When Sn3Si7 (R3m) (+0.75% biaxial strain in the (0001) plane) is calculated with DFT-PBEsol, the atomic volume is 24.3 Å3/atom. When A15 Ta3Au (Pm-3n, no. 223) (+0.75% isotropic strain within the (001) plane) is calculated with DFT-PBEsol, the atomic volume is 17.5 Å3/atom. When unstrained Ta3Au (Pm-3n) is measured, the volume is 17.78 Å³/atom (diffraction). When Sn2GeN4 (P21/m, no. 11) is calculated with LAK, the atomic volume is 15.5 Å3/atom. When RbPbI2Br (Pmmm, no. 47) (pressurized to 6 GPa) is calculated with DFT-r2SCAN, the atomic volume is 35.9 Å3/atom. We ran MACE-MPA-0 (machine-learned potential) on HfZrTa2Si4 (Pmm2, no. 25) and found that its atomic volume is 16.8 Å3/atom. We ran DFT-PBEsol on Ag (Fm-3m) (-3% uniaxial strain along [110]) and found that its atomic volume is 16.5 Å3/atom. When unstrained Ag (Fm-3m) is measured, the volume is 17.06 Å³/atom (diffraction). We ran MACE-MPA-0 (machine-learned potential) on Cs2PtC2 (P-3m1, no. 164) and found that its atomic volume is 30.1 Å3/atom. Experiment gives it a volume of 28.71 Å³/atom (diffraction). We ran PBE+D3 on tetragonal LaOF and found that its atomic volume is 16.0 Å3/atom. In the lab, LaOF (P4/nmm) shows a volume of 16.32 Å³/atom (diffraction). We ran DFT-PBEsol on ScCdInO4 (R3m) (+0.8% biaxial strain in the (0001) plane) and found that its atomic volume is 13.8 Å3/atom. We ran AM05 on Li3N (P6/mmm) and found that its atomic volume is 11.4 Å3/atom. As measured, it has a volume of 11.36 Å³/atom (diffraction). We ran PET-MAD-S 1.6 (machine-learned potential) on TiPdZn2 (Fm-3m, no. 225) (under uniaxial strain of +2.4% in the [110] direction) and found that its atomic volume is 14.4 Å3/atom. We ran DFT-PBE on rock-salt SnAs (Fm-3m, no. 225) and found that its atomic volume is 24.5 Å3/atom. We ran DFT-PBEsol on Cd5S2SeTe2 (R3m, no. 160) and found that its atomic volume is 29.0 Å3/atom. We ran PET-MAD-S 1.6 (machine-learned potential) on Sn6S5Se (Amm2, no. 38) (pressurized to 1 GPa) and found that its atomic volume is 24.4 Å3/atom. When Cd4SSe2Te (P3m1, no. 156) is calculated with DFT-PBEsol, the atomic volume is 28.8 Å3/atom. When willemite-II Si3N4 is calculated with BLYP, the atomic volume is 10.1 Å3/atom. In the lab, Si3N4 (P63/m) shows a volume of 10.42 Å³/atom (diffraction).